Compound & Space group & Case & experiment & Theory & Result \\
\hline
orthorhombic TiGaSi & Cmcm & - & - & r²SCAN & lattice constant a 3.646 Å; lattice constant b 13.59 Å; lattice constant c 3.619 Å; density 5.396 g/cm³; mean distance to the nearest neighbour 2.546 Å; shortest distance from Si to its first shell of neighbours 2.466 Å \\
Al2CO & P-4m2 & +3% biaxial strain in the (001) plane & unstrained Al2CO (wurtzite type, P63mc): density = 3.09 g/cm³ (X-ray density, x-ray diffraction) & r²SCAN & lattice constant a 3.371 Å; lattice constant c 3.955 Å; density 3.030 g/cm³; mean distance to the nearest neighbour 1.946 Å; shortest distance from C to its first shell of neighbours 1.939 Å; longest distance from C to its first shell of neighbours 1.939 Å \\
tetragonal MgLa2SiO6 & I4/m & - & - & HSE & lattice constant a 5.359 Å; lattice constant c 7.636 Å; density 6.453 g/cm³; mean distance to the nearest neighbour 1.960 Å \\
In5AsSb4 & I-4 & - & - & r²SCAN & lattice constant a 10.22 Å; lattice constant c 6.469 Å; density 5.585 g/cm³; mean distance to the nearest neighbour 2.748 Å \\
orthorhombic ScIn2AlN4 & Cmmm & under an applied pressure of 3 GPa & - & HSE & lattice constant a 6.302 Å; lattice constant b 8.896 Å; lattice constant c 3.166 Å; density 6.690 g/cm³; mean distance to the nearest neighbour 2.174 Å; shortest distance from N to its first shell of neighbours 2.094 Å \\
smithsonite (ZnCO3) & - & under an applied pressure of 1.5 GPa & ZnCO3 (R-3c) at ambient pressure: a = 4.646, c = 15.002 Å (single crystal, single-crystal X-ray diffraction), density = 4.4 g/cm³ (298 K) & r²SCAN & lattice constant a 4.639 Å; lattice constant c 14.86 Å; density 4.509 g/cm³; mean distance to the nearest neighbour 1.447 Å; shortest distance from C to its first shell of neighbours 1.284 Å; longest distance from C to its first shell of neighbours 1.284 Å \\
GaAl2N3 & Imm2 & +2% biaxial strain in the (001) plane & - & r²SCAN & lattice constant a 3.184 Å; lattice constant b 9.552 Å; lattice constant c 4.311 Å; density 4.197 g/cm³; mean distance to the nearest neighbour 1.908 Å; shortest distance from N to its first shell of neighbours 1.896 Å \\
triclinic MgCdSeS & P1 & - & - & HSE & lattice constant a 4.013 Å; lattice constant b 6.454 Å; lattice constant c 7.972 Å; density 4.106 g/cm³; mean distance to the nearest neighbour 2.510 Å \\
hexagonal BaIn2 & P6_3/mmc & - & - & r²SCAN & lattice constant a 5.213 Å; lattice constant c 8.447 Å; density 6.129 g/cm³; mean distance to the nearest neighbour 3.227 Å \\
trigonal Zr2S2SeTe & P3m1 & +1% biaxial strain parallel to (0001) & - & r2SCAN+D3(BJ) & lattice constant a 3.802 Å; lattice constant c 12.33 Å; density 4.876 g/cm³; mean distance to the nearest neighbour 2.667 Å; shortest distance from Zr to its first shell of neighbours 2.593 Å; longest distance from Zr to its first shell of neighbours 2.898 Å \\
cubic NaIn2GaF6 & Fm-3m & - & - & r²SCAN & lattice constant a 8.396 Å; density 4.897 g/cm³; mean distance to the nearest neighbour 2.158 Å; mean distance from In to its 12 nearest neighbours 2.975 Å \\
tetragonal BaIn2Ga2 & I4/mmm & - & - & r²SCAN & lattice constant a 4.788 Å; lattice constant c 11.30 Å; density 6.494 g/cm³; mean distance to the nearest neighbour 2.882 Å; shortest distance from Ba to its first shell of neighbours 3.616 Å; longest distance from Ba to its first shell of neighbours 3.703 Å \\
tetragonal GaAl2P3 & I-4m2 & uniaxial strain ∥ [001]: -1.2% & - & r²SCAN & lattice constant a 3.883 Å; lattice constant c 16.18 Å; density 2.950 g/cm³; mean distance to the nearest neighbour 2.362 Å; shortest distance from Al to its first shell of neighbours 2.361 Å; longest distance from Al to its first shell of neighbours 2.365 Å \\
tetragonal In2SbBi & P-4m2 & - & - & r²SCAN & lattice constant a 4.701 Å; lattice constant c 6.674 Å; density 6.310 g/cm³; mean distance to the nearest neighbour 2.870 Å; mean distance from In to its 4 nearest neighbours 2.883 Å \\
tetragonal scheelite BiVO4 & I4_1/a & uniaxial strain ∥ [001]: +2% & unstrained BiVO4 (pucherite, Pbcn): density = 6.57 g/cm³ (calculated from X-ray cell); unstrained BiVO4 (tetragonal scheelite type, I41/a): a = 5.147, c = 11.722 Å & r²SCAN & lattice constant a 5.092 Å; lattice constant c 11.85 Å; density 7.000 g/cm³; mean distance to the nearest neighbour 1.839 Å; shortest distance from Bi to its first shell of neighbours 2.419 Å; longest distance from Bi to its first shell of neighbours 2.508 Å \\
RbAuS2O8 & P-1 & - & a = 4.236, b = 4.975, c = 8.89 Å (single crystal, single-crystal diffraction, on the paper's own axes) & r²SCAN & lattice constant a 4.222 Å; lattice constant c 8.891 Å; density 4.428 g/cm³; mean distance to the nearest neighbour 1.650 Å; mean distance from S to its 4 nearest neighbours 1.490 Å \\
trigonal ScAlN2 & P3m1 & under an applied pressure of 5 GPa & - & r²SCAN & lattice constant a 3.300 Å; lattice constant c 5.111 Å; density 3.443 g/cm³; mean distance to the nearest neighbour 1.923 Å; shortest distance from Al to its first shell of neighbours 1.860 Å; longest distance from Al to its first shell of neighbours 1.964 Å \\
rhombohedral BaZnO2 & R-3m & under an applied pressure of 2 GPa & - & GGA-PBEsol & lattice constant a 4.001 Å; lattice constant c 18.11 Å; density 4.655 g/cm³; mean distance to the nearest neighbour 1.967 Å; shortest distance from O to its first shell of neighbours 1.743 Å; longest distance from O to its first shell of neighbours 1.743 Å \\
orthorhombic Ba2Sb2O7 & Imma & - & - & r²SCAN & lattice constant a 7.689 Å; lattice constant b 10.62 Å; lattice constant c 7.989 Å; density 6.417 g/cm³; mean distance to the nearest neighbour 2.082 Å; mean distance from Sb to its 6 nearest neighbours 2.018 Å \\
IrRhAl2 & Fm-3m & - & - & r²SCAN & lattice constant a 5.972 Å; density 10.88 g/cm³; mean distance to the nearest neighbour 2.586 Å \\
monoclinic ZrSe2Br2 & C2/m & -3.6% biaxial strain parallel to (001) & - & HSE06+D3 & lattice constant a 6.548 Å; lattice constant b 11.98 Å; lattice constant c 7.541 Å; density 5.016 g/cm³; mean distance to the nearest neighbour 2.530 Å; shortest distance from Zr to its first shell of neighbours 2.679 Å \\
half-Heusler LiZnAs & F-43m & - & a = 5.92 Å (antifluorite type), density = 4.58 g/cm³ (zincblende) & r²SCAN & lattice constant a 5.906 Å; density 4.747 g/cm³; mean distance to the nearest neighbour 2.557 Å; mean distance from Zn to its 4 nearest neighbours 2.557 Å \\
trigonal RbCaSbI6 & P312 & - & - & HSE & lattice constant a 7.964 Å; lattice constant c 8.153 Å; density 3.740 g/cm³; mean distance to the nearest neighbour 3.121 Å; shortest distance from Rb to its first shell of neighbours 3.735 Å; longest distance from Rb to its first shell of neighbours 3.735 Å \\
BaSrAg4Ge2Si2 & Amm2 & +4.5% biaxial strain in the (001) plane & - & r²SCAN & lattice constant a 6.660 Å; lattice constant b 6.675 Å; lattice constant c 10.22 Å; density 6.269 g/cm³; mean distance to the nearest neighbour 2.717 Å; shortest distance from Ba to its first shell of neighbours 3.480 Å \\